r²SCAN predicts that MoCrLa2O8 in C2 (under uniaxial strain of +3% in the [001] direction) (remark: without LO-TO splitting) has an ω_max(Γ) of 882 cm^-1.
GGA-PBEsol gives KTaO3 (potassium metatantalate) in Pm-3m (biaxial ε∥ = +1.5%, (110) plane) (remark: without LO-TO splitting) an ω_max(Γ) of 527 cm^-1. Measurements on unstrained KTaO3 (Pm-3m) find a highest zone-centre phonon of 543 cm⁻¹ (powder, 300 K, infrared reflectivity).
r²SCAN gives MoGeO2 in R-3m (remark: without LO-TO splitting) an ω_max(Γ) of 595 cm^-1.
PET-MAD-S 1.6 (machine-learned potential) predicts that CaHP in Pnma (remark: without LO-TO splitting) has an ω_max(Γ) of 2299 cm^-1.
PET-OMAD-S (machine-learned potential) gives half-Heusler PtHfGe in F-43m (under uniaxial strain of +1.2% in the [001] direction) (remark: without LO-TO splitting) an ω_max(Γ) of 181 cm^-1.
PET-MAD-S 1.6 (machine-learned potential) gives WPdPt in Cmcm (+3.6% biaxial strain in the (100) plane) (remark: without LO-TO splitting) an ω_max(Γ) of 207 cm^-1.
PET-OMat-S (machine-learned potential) gives YZn2AlSi in Imm2 (remark: without LO-TO splitting) an ω_max(Γ) of 374 cm^-1.
r²SCAN predicts that Zr2Si2TeSe in P4mm (remark: without LO-TO splitting) has an ω_max(Γ) of 340 cm^-1.
GGA-PBEsol predicts that InNa3I2Cl4 in P-1 (remark: without LO-TO splitting) has an ω_max(Γ) of 231 cm^-1.
r²SCAN gives Ti2YN3 in I4/mmm (pressure: 3 GPa) (remark: without LO-TO splitting) an ω_max(Γ) of 617 cm^-1.
PET-OMat-S (machine-learned potential) predicts that Mg4HgCdS6 in P3m1 (remark: without LO-TO splitting) has an ω_max(Γ) of 375 cm^-1.
r²SCAN predicts that zircon-type LuPO4 in I41/amd (-1.5% uniaxial strain along [001]) (remark: without LO-TO splitting) has an ω_max(Γ) of 1076 cm^-1. Measurements on unstrained LuPO4 (I41/amd) find a highest zone-centre phonon of 1067 cm⁻¹ (295 K, micro-Raman).